When B$_{4}$N$_{2}$PAs [R3m, rhombohedral] is calculated with PET-MAD-S 1.6 (machine-learned potential), the Voigt–Reuss–Hill shear modulus is 128.3 GPa, the VRH Young's modulus is 320.1 GPa, the elastic constant C$_{11}$ is 323.1 GPa, the elastic constant C$_{12}$ is 164.8 GPa, the elastic constant C$_{13}$ is 87.09 GPa and the elastic constant C$_{33}$ is 603.6 GPa. When CdTe (P63mc) is measured, the band gap is 1.47 eV (film, UV-Vis absorption). We ran PBEsol0 on wurtzite CdTe [P63mc] (+1.5% biaxial strain in the (11-20) plane, other dimensions held) and found that its calculated lowest direct bandgap is 1.733 eV. When CsCl-type AlCo is calculated with PBEsol, the N(E) within ~0.4 eV of E$_{F}$ is 0.500 states/eV per atom and the maximum zone-centre vibrational frequency of the computational cell is 397.9 cm⁻¹. We ran r2SCAN on LiZn2GaMg [I-4m2] and found that its ρ$_{calc}$ is 4.082 g/cm^3, its average nearest-neighbor distance is 2.633 Å, its unit-cell edge length a is 3.967 Å, its cell length c is 11.98 Å and its ⟨d⟩ from the Mg site to its 8 NNs is 2.744 Å. When laitakarite (Bi$_{4}$Se$_{3}$) [R$\bar{3}$m, rhombohedral] (+3% equibiaxial strain in (0001), other strain components zero) is calculated with SevenNet-0+D3(BJ) (machine-learned potential) (remark: without LO-TO splitting), the top zone-centre optical mode is 144 cm⁻¹. We ran PET-MAD-S 1.6 (machine-learned potential) on ordered Mg$_{0.2}$Zn$_{0.8}$S [I$\bar{4}$m2, tetragonal] and found that its heat of formation is -1.15 eV atom⁻¹. We ran r2SCAN on MoYO$_{4}$ [C2/c, monoclinic] and found that its heat of formation is -2.93 eV atom⁻¹. When Zr2Ti3WC6 [P4/mmm] is calculated with PBEsol, the elastic constant C$_{33}$ is 584.7 GPa, the elastic constant C$_{44}$ is 178.7 GPa, the polycrystalline Poisson's ratio ν (Hill average) is 0.209, the polycrystalline P-wave velocity is 8.456 km s⁻¹, the shear sound speed (polycrystalline) is 5.126 km s⁻¹ and the Debye temperature Θ$_{D}$ from the average sound velocity is 760.1 K. We ran r2SCAN on ScBiO$_{2}$S [P4mm, tetragonal] (remark: without LO-TO splitting) and found that its top zone-centre optical mode is 535 cm⁻¹. When ordered ThNI$_{0.75}$Br$_{0.25}$ [I4mm, tetragonal] is calculated with vdW-DF-cx, the average electron effective mass is 0.71 m0. We ran LAK on Sn$_{5}$Ge$_{4}$Pb$_{3}$ [P3m1, trigonal] (remark: doubtful: it includes the strain energy of another functional's geometry) and found that its heat of formation is 0.17 eV atom⁻¹. When InAl2P2Bi [Cm] is calculated with PET-OMAD-S (machine-learned potential), the B$_{0}$ is 60 GPa. We ran HSE06 on fluorite-type PtGa2 [Fm-3m] (-1% uniaxial strain along [001]) and found that its lowest ω$_{opt}$(Γ) (< 0 if imaginary) is 162.8 cm⁻¹. We ran PBEsol on Ti2RhPtGa2 [P-6m2] and found that its basal-plane ρλ is 16.68 10⁻¹⁶ Ω m², its ρ × λ parallel to the c axis is 6.010 10⁻¹⁶ Ω m², its polycrystalline Poisson's ratio ν (Hill average) is 0.371, its polycrystalline P-wave velocity is 4.934 km s⁻¹, its shear sound speed (polycrystalline) is 2.236 km s⁻¹ and its Debye temperature Θ$_{D}$ from the average sound velocity is 307.4 K. When Al$_{3}$Pd [P2$_{1}$/m, monoclinic] is calculated with r2SCAN, the calculated bandgap energy is 0.00 eV. When Na$_{2}$RbH$_{3}$ [Immm, orthorhombic] is calculated with r2SCAN+D4, the orientationally averaged electronic relative permittivity ε$_{r}$,∞ is 2.768 and the static refractive index n(0) averaged over directions is 1.664.